{"formula": "ordered In0.5Ga0.5S", "sg": "R3m, no. 160", "case": "Hg at the In position (HgIn), 1 in 7", "xc": "rev-vdW-DF2", "calculated largest energy gap near the Fermi level [eV]": 0.493, "calculated HOMO-LUMO gap [eV]": 0.000}
{"formula": "CdMgSSe", "sg": "R3m, no. 160", "case": "(11-20)-oriented surface, 8.3 Å film", "xc": "PBEsol", "E_vac − E_CBM [eV]": 3.97}
{"formula": "CO4Si", "sg": "I41md, no. 109", "case": "As at the O position (AsO) (1-fold site), 1 in 16", "xc": "PBEsol", "ΔE_sub [eV]": 7.33}
{"formula": "InSn", "sg": "Pm-3m, no. 221", "case": "Zn at the In position (ZnIn), 1 in 16", "xc": "PBEsol", "lattice parameter along the a axis [Å]": 3.723, "avg. dopant–NN distance (8 neighbors) [Å]": 2.989, "ΔV_atom/V_atom [%]": -0.898}
{"formula": "AgCuIn4", "sg": "I422, no. 97", "case": "(100)-oriented surface, 6.8 Å film", "xc": "PBE+D3(BJ)", "work function φ [eV]": 4.06}
{"formula": "pyrite-type SnO2", "sg": "Pa-3", "case": "(001) surface, 7.7 Å film", "lab value": "SnO2 (rutile, P42/mnm): electron affinity = 4.5 eV (approximate, from conduction band minimum versus vacuum)", "xc": "PBEsol", "E_vac − E_CBM [eV]": 6.43}
{"formula": "HfTiC2", "sg": "R-3m", "case": "neutral O interstitial, 28-atom cell", "xc": "PBEsol", "largest displacement magnitude among host-lattice atoms [Å]": 0.162}
{"formula": "wurtzite TeZn", "sg": "P63mc, no. 186", "case": "(11-20)-oriented surface, 6.5 Å film", "lab value": "TeZn (F-43m): electron affinity = 3.53 eV", "xc": "HSE06", "E_vac − E_CBM [eV]": 3.17}
{"formula": "AlC2V", "sg": "P63mc, no. 186", "xc": "PBEsol", "atomic volume [Å³ per atom]": 11.6}
{"formula": "Cd3Se2Te", "sg": "P3m1, no. 156", "case": "(11-20)-oriented surface, 6.6 Å film", "xc": "PBE", "remark": "doubtful: it includes the strain energy of another functional's geometry", "surface energy γ [J/m²]": 0.31}
{"formula": "2H-S2Sn", "case": "two-dimensional (2D) nanosheet, 2 layers", "lab value": "S2Sn (P-3m1): electron affinity = 4.16 eV (single crystal, 300 K, slight surface contamination, possible band bending, XPS and IPES)", "xc": "LDA", "E_vac − E_CBM [eV]": 5.48}
{"formula": "S8SnZr3", "sg": "P-3m1, no. 164", "case": "two-dimensional (2D) nanosheet, 1 layer", "xc": "PBE+D3(BJ)", "enthalpy of formation [eV atom⁻¹]": -1.25}
{"formula": "Sr2ZrRuO6", "sg": "I4/m", "case": "F substituting for O (6-fold site), 16.7% F", "xc": "LDA", "density of states within about 0.4 eV of the Fermi energy [states/eV per atom]": 0.416, "spin polarization near the Fermi level [%]": -42.32, "net μ_spin per cell [Bohr magnetons]": 0.958, "largest atomic spin magnetic moment [Bohr magnetons]": 0.630}
{"formula": "ordered W0.75Mo0.25", "sg": "Cmmm, no. 65", "case": "(010)-oriented surface, 6.7 Å film", "xc": "PBEsol", "surface energy γ [J/m²]": 3.55}
{"formula": "AsIn6P2Sb3", "sg": "P31m, no. 157", "case": "(10-10)-oriented surface, 6.7 Å film", "xc": "r²SCAN+D4", "E_vac − E_CBM [eV]": 4.24}
{"formula": "SnPbAl4O8", "sg": "Pm", "xc": "r2SCAN", "me* [m0]": 0.82}
{"formula": "TiZrS2Se2", "sg": "P-3m1", "case": "neutral H interstitial, 24-atom cell", "xc": "LDA", "density of states within about 0.4 eV of the Fermi energy [states/eV per atom]": 0.322}
{"formula": "CaO3Sr2", "sg": "P-3m1, no. 164", "case": "neutral Ca-site vacancy (VCa), under -2.4% of biaxial strain in the (0001) plane ({111} on the underlying cubic axes), 24-atom cell", "xc": "r²SCAN0", "calculated largest energy gap near the Fermi level [eV]": 4.366, "calculated HOMO-LUMO gap [eV]": 0.000, "net μ_spin per cell [Bohr magnetons]": 2, "largest atomic spin magnetic moment [Bohr magnetons]": 0.273}
{"formula": "ordered Ge0.5Si0.5O2", "sg": "Cmmm, no. 65", "case": "(100)-oriented surface, 6.1 Å film", "xc": "PBEsol", "calculated energy band gap [eV]": 3.35}
{"formula": "MoSTe3W", "sg": "Cm, no. 8", "case": "two-dimensional (2D) nanosheet, 3 layers", "xc": "LDA", "remark": "doubtful", "VBM depth below vacuum [eV]": 5.33}
{"formula": "alpha-quartz O2Si", "case": "N at the O position (NO), 5.56% N", "xc": "PBE", "net μ_spin per cell [Bohr magnetons]": 1, "largest atomic spin magnetic moment [Bohr magnetons]": 0.712}
{"formula": "H2LaO2Y", "sg": "P4/nmm, no. 129", "xc": "PBE0@PBE", "calculated energy band gap [eV]": 4.26}
{"formula": "AlIn2N5Sc2", "sg": "Imm2, no. 44", "case": "(010)-oriented surface, 4.6 Å film", "xc": "PBE", "surface energy γ [J/m²]": 0.79}
{"formula": "1T-Se2Ti", "case": "two-dimensional (2D) nanosheet, 1 layer", "xc": "LDA", "work function φ [eV]": 5.59}